Crystal	Space group	System	Functional	Result	measured
SrSnTi2O6	No. 123	-	PBEsol	frequency of the lowest Γ-point optical mode (negative values denote imaginary frequencies) -156.1 cm-1	-
Hf4Ni4Si7	No. 139	-	PBE	formation energy from the elements -0.7 eV atom⁻¹	-
Pd3CoSe2Te2	P3m1	-	PBE	DOS near EF (about ±0.2 eV) 0.728 states/eV per atom	-
shandite-type Ni3Pb2Se2	-	+0.75% biaxial strain in the (10-10) plane	PBE	atomic volume 20 Å^3/atom	unstrained Ni3Pb2Se2 (R-3m): volume 18.59 Å³/atom (diffraction)
AuAlTeSe	No. 129	-1% biaxial strain in the (001) plane	rev-vdW-DF2	length of lattice vector a 3.786 Å; cell length c 12.99 Å; crystallographic density Dx 7.676 g cm⁻³; mean nearest-neighbour distance 2.618 Å; shortest bond length from Au to its first coordination sphere 2.678 Å; longest Au–neighbour distance in the first coordination sphere 2.678 Å	-
Ti3PtSi4	No. 6	+1.6% biaxial strain in the (001) plane	PBEsol	length of lattice vector a 5.006 Å; b 3.777 Å; cell length c 6.209 Å; crystallographic density Dx 6.384 g cm⁻³; mean nearest-neighbour distance 2.491 Å; shortest bond length from Si to its first coordination sphere 2.458 Å	-
Sn2S3Se	No. 26	+2% uniaxial strain along [010]	HSE06@PBE	calculated lowest direct bandgap 1.584 eV	-
SnGe2O6	C2	+1% biaxial strain in the (010) plane	PBE	atomic volume 16 Å^3/atom	-